Simulation summary

We ran PBE+D3 on OsSe2 [Pa-3] and found that its mean atomic volume is 17.6 Å³ per atom. As measured, OsSe2 (Pa-3) has a volume of 17.52 Å³/atom (diffraction).
We ran HSEsol on Mn3O4 [I41/amd] and found that its mean atomic volume is 10.9 Å³ per atom. When it is measured, the volume is 11.21 Å³/atom (diffraction).
When CaNb₂O₆ [Pbcn] is calculated with revTPSS, the mean atomic volume is 12.6 Å³ per atom. Experimentally, it has a volume of 12.41 Å³/atom (diffraction).
We ran r2SCAN+D3 on monticellite (CaMgSiO₄) [Pnma] and found that its mean atomic volume is 12.0 Å³ per atom. Experimentally, it has a volume of 12.24 Å³/atom (diffraction).
We ran LAK on LuCoC₂ [Amm2] and found that its mean atomic volume is 11.6 Å³ per atom.
When IrSi₃ [P6₃mc] is calculated with LAK, the mean atomic volume is 15.6 Å³ per atom. In experiments on IrSi3 (P63mc), the volume is 13.57 Å³/atom (diffraction).
When Th₃Si₂ [P4/mbm] is calculated with MACE-MPA-0 (a learned potential that was trained on PBE), at its own relaxed structure and not DFT's, the mean atomic volume is 25.6 Å³ per atom. In experiments on Th3Si2 (P4/mbm), the volume is 25.50 Å³/atom (diffraction).
When ZrSe₃ [P2₁/m] is calculated with GGA-PBE, the mean atomic volume is 26.6 Å³ per atom. When it is measured, the volume is 23.74 Å³/atom (diffraction).
We ran optB86b-vdW on schreibersite (Fe₃P) and found that its mean atomic volume is 11.0 Å³ per atom.
We ran PBEsol, at 300 K with vibrations, on the crystal relaxed again in that on SrIn₂As₂ [P6₃/mmc] and found that its mean atomic volume is 28.1 Å³ per atom.
We ran r2SCAN+D4 on tetragonal CsAuI₃ perovskite [I4/mmm] and found that its mean atomic volume is 41.6 Å³ per atom. Experiment gives it a volume of 41.49 Å³/atom (297 K, diffraction).
When orthorhombic As₂O₅ is calculated with LDA, the mean atomic volume is 11.9 Å³ per atom. As measured, As2O5 (P212121) has a volume of 12.07 Å³/atom (diffraction).